DFT-PBEsol gives KNaTeBr6 (P312) (-0.5% uniaxial strain along [11-20]) a theoretical min. direct gap of 2.637 eV.

HLE17 gives CsMgBiBr6 (P312) a theoretical min. direct gap of 4.127 eV.

DD-r2SCANH+SOC predicts that MgLa2SiO6 (I4/m) (+2.4% biaxial strain in the (001) plane) has a theoretical min. direct gap of 6.080 eV.

HSEsol predicts that ZnIn2O4 (Imma) (on the lattice of ZnGa2O4) has a theoretical min. direct gap of 2.706 eV.

rVV10 gives TiTeSe4 (C2/m) (on the lattice of ZrTeSe4) a theoretical min. direct gap of 0.219 eV.

MS1 gives CrNiO3 (R-3) a theoretical min. direct gap of 0.577 eV.

AM05 gives w-BAs (at 8 GPa) a theoretical min. direct gap of 2.383 eV. In the lab, BAs (F-43m) at ambient pressure shows a smallest direct gap of 4.12 eV (298 K, ellipsometry).

DFT-HSE06 gives ScNaS2 (R-3m) (on the lattice of ScCuS2) a theoretical min. direct gap of 3.402 eV.

PBEsol+D3(BJ) predicts that CaZn7O8 (P3m1) (+0.75% biaxial strain in the (10-10) plane) has a theoretical min. direct gap of 1.182 eV.

mBEEF predicts that La4S2TeSeH4 (C2/m) (+2.4% biaxial strain in the (001) plane) has a theoretical min. direct gap of 2.585 eV.

DFT (LDA) predicts that Sc5Al3N8 (Immm) has a theoretical min. direct gap of 0.338 eV.

DFT-HSE06 gives Ba2Sc2O5 (C2/m) a theoretical min. direct gap of 5.425 eV.

DFT-HSE06 predicts that NaIn3P2S2 (P-4m2) has a theoretical min. direct gap of 1.778 eV.

WC gives CaGeP2O8 (C2/m) a theoretical min. direct gap of 4.326 eV.

EV93 predicts that In3Al2P2As3 (R3m) has a theoretical min. direct gap of 1.006 eV.

DFT-HSE06 predicts that GaAlAsSb (Pmc2_1) (+1% biaxial strain in the (100) plane) has a theoretical min. direct gap of 0.798 eV, an energy difference ΔE with respect to the unstrained lattice of 2.219 meV/atom and a ⟨σ∥⟩ (tension positive) of 1.357 GPa.

AM05 predicts that GaAl3AsSb3 (R3m) (+3% uniaxial strain along [1-100]) (remark: doubtful: the gap is so narrow that the bands may be crossed or inverted) has a theoretical min. direct gap of 0.019 eV.

DD-RSH-CAM predicts that RbY2InS4 (P-6m2) (+2% biaxial strain in the (11-20) plane, other dimensions held) has a theoretical min. direct gap of 3.413 eV.

DFT-HSE06 predicts that NaInS2 (R-3m) has a theoretical min. direct gap of 3.078 eV.

DFT-HSE06 gives B7N4P3 (I-4m2) (at 1.5 GPa) a theoretical min. direct gap of 1.655 eV.

MN15-L gives MgSe2 (R-3m) (+3.6% biaxial strain in the (0001) plane) a theoretical min. direct gap of 1.476 eV.

DFT-PBEsol gives BeCd3S2Te2 (R3m) (remark: doubtful: the gap is so narrow that the bands may be crossed or inverted) a theoretical min. direct gap of 0.091 eV.

TPSSh gives InGaAs2O8 (P-1) a theoretical min. direct gap of 2.031 eV.

Hartree-Fock gives MgZnO2 (P-6m2) a theoretical min. direct gap of 12.56 eV. Measurements on MgZnO2 (alloy, P63mc) find a band gap of 4.5 eV (film).